First-principles data

With r²SCAN+rVV10, we obtain for skippenite (Bi2TeSe2) (space group R-3m) a volume of 30.9 Å³ per atom. Measurements on it find a volume of 29.43 Å³/atom (diffraction).
Calculations on thorium oxide telluride (space group P4/nmm, no. 129) with r²SCAN+rVV10 yield a volume of 21.7 Å³ per atom. When it is measured, the volume is 21.47 Å³/atom (diffraction).